Mg5Se2Te3 in I-4m2 by PET-OMAD-S (machine-learned potential) -> atomic volume 30 A^3/atom
ScCu3Se3 in R-3, at 5 GPa by DFT (PBEsol) -> direction-averaged hole mass mh (harmonic mean) 0.273 m0
PtSiCSn in P3m1, at 12 GPa by DFT (PBEsol) -> calculated bandgap energy 0.0 eV
In4PAs2Sb in R3m, +3% biaxial strain in the (0001) plane by SevenNet-l3i5 (machine-learned potential) -> atomic volume 32 A^3/atom
wurtzite AlSb in P63mc, +1% biaxial strain in the (0001) plane by DFT (PBE) -> elastic strain energy 2.046 meV per atom, avg. in-plane stress (+ = tension) 1.097 GPa
Au2In3Sb in R3m by DFT (PBEsol) -> lattice parameter a 4.635 angstrom, lattice parameter c 23.17 angstrom, density ρ 9.940 g/cm3, average distance from each atom to its closest neighbor 2.835 angstrom, smallest first-neighbour distance of gold 2.806 angstrom, d_max from Au to its first coordination shell 2.971 angstrom
MgZnSSe in R3m by PET-MAD-S 1.6 (machine-learned potential) -> formation enthalpy -1.1 eV atom⁻¹
Hf9W4S in P63/mmc, +2% biaxial strain in the (0001) plane by DFT (PBEsol) -> lattice parameter a 8.756 angstrom, lattice parameter c 8.357 angstrom, density ρ 14.21 g/cm3, average distance from each atom to its closest neighbor 2.721 angstrom, smallest first-neighbour distance of hafnium 2.656 angstrom, d_max from Hf to its first coordination shell 3.264 angstrom
Ni6InSi6 in P6/mmm by DFT (PBE) -> lattice parameter a 4.960 angstrom, lattice parameter c 7.743 angstrom
Re3MoO12 in Im-3m by MACE-MPA-0 (machine-learned potential) -> Voigt–Reuss–Hill shear modulus 109.2 GPa, E_VRH 279.1 GPa, Poisson's ratio (Voigt–Reuss–Hill average) 0.278, aggregate compressional wave velocity VP 7.466 km/s, polycrystalline transverse sound velocity 4.141 km/s, θD from the mean sound velocity 572.5 K
gallium telluride, freestanding sheet, +3% uniaxial strain in its plane, at right angles to a shortest lattice vector, other dimensions held by DFT (PBEsol) -> average distance from each atom to its closest neighbor 2.557 angstrom, vertical distance between the top and bottom atoms 4.936 angstrom, smallest first-neighbour distance of tellurium 2.674 angstrom, d_max from Te to its first coordination shell 2.693 angstrom
ZrTi2GeO8 in P2 by DFT (PBE) -> calculated direct gap Eg,dir 2.692 eV
CdIn2HfO6 in P-6m2 by SevenNet-l3i5 (machine-learned potential) -> atomic volume 14 A^3/atom
TiTa2NbAl8 in Imm2 by DFT (PBEsol) -> atomic volume 16 A^3/atom
Ca4HfN4 in P-1, +2% biaxial strain in the (100) plane, other dimensions held by r2SCAN meta-GGA -> average electron effective mass 0.41 m0
PZT 50/50 in Pmm2 by DFT (PBEsol) -> atomic volume 14 A^3/atom
Pb2Ga in I4/mmm by MACE-MPA-0 (machine-learned potential) (remark: without LO-TO splitting) -> highest phonon wavenumber at q = 0 (without LO–TO splitting) 100 cm⁻¹
Ba2LaSbO6 in R-3, +1.5% shear strain between [1-100] and [11-20] by DFT (PBEsol) (remark: doubtful) -> direction-averaged hole mass mh (harmonic mean) 6.329 m0
ordered W0.25Mo0.75N in P-3m1, +2% biaxial strain in the (0001) plane, other dimensions held by DFT (PBEsol) -> near-Fermi-level density of states (DOS, window half-width ≈ 0.2 eV) 0.389 states/eV per atom, elastic strain energy 21.70 meV per atom, avg. in-plane stress (+ = tension) 16.31 GPa
Cd2SnGeO6 in R3 by AM05 -> atomic volume 12 A^3/atom
RbCuMnS2 in I-4m2 by DFT (PBE) (remark: doubtful) -> direction-averaged hole mass mh (harmonic mean) 0.690 m0
BaPbSn2O6 in P4/mmm by DFT (PBEsol) -> average electron effective mass 0.23 m0
HfSnO4 in I41md, at 15 GPa by DFT (PBE) -> average electron effective mass 0.32 m0
MnP-type nickel germanide by PET-MAD-S 1.6 (machine-learned potential) -> atomic volume 13 A^3/atom; vs measured: volume 13.40 Å³/atom (diffraction)